Computed values

r2SCAN+rVV10 run on Al5P2As3 (Cm), at 6 gigapascals finished: average volume per atom = 20 Å^3/atom
PET-OMAD-S (machine-learned potential) run on NbWGe2Si2 (P4mm) finished: average volume per atom = 15 Å^3/atom
MACE-MPA-0 (machine-learned potential) run on Ti4Fe (I4/m), at 6 gigapascals finished: average volume per atom = 15 Å^3/atom
PET-OMat-S (machine-learned potential) run on AgInSeS (I212121) finished: average volume per atom = 27 Å^3/atom
r2SCAN-L run on Sc3Zr (P4/mmm) finished: average volume per atom = 24 Å^3/atom
HSE06 run on Ba4N2BrI (R-3m) finished: average volume per atom = 30 Å^3/atom
r2SCAN run on Ti4PdInC2 (P-6m2) finished: average volume per atom = 14 Å^3/atom
SCAN+rVV10 run on half-Heusler LiZnAs (F-43m), uniaxial strain ε = +2% along [110] finished: average volume per atom = 17 Å^3/atom
LDA run on half-Heusler YNiBi (F-43m), at 4 GPa finished: average volume per atom = 20 Å^3/atom
HSE06 run on PtGaAgZn (P4mm) finished: average volume per atom = 16 Å^3/atom
PET-OMat-S+D3(BJ) (machine-learned potential) run on wolframite-type ScTaO4 (P2/c), uniaxial strain ε = +2% along [100] finished: average volume per atom = 12 Å^3/atom
HSE06 run on NbW2VC4 (Cmm2) finished: average volume per atom = 10 Å^3/atom
PBEsol run on Ti3GaN4 (Pm-3m) finished: average volume per atom = 9 Å^3/atom
r2SCAN+D3(BJ)-ATM run on BaBi2O4 (C2/m), at 3 gigapascals finished: average volume per atom = 18 Å^3/atom
MS-PBEl run on chalcopyrite MgSiP2 (I-42d) finished: average volume per atom = 21 Å^3/atom [observed: volume 20.65 Å³/atom (diffraction)]
PET-MAD-S 1.6 (machine-learned potential) run on GaAlN2 (Pmmn) finished: average volume per atom = 9 Å^3/atom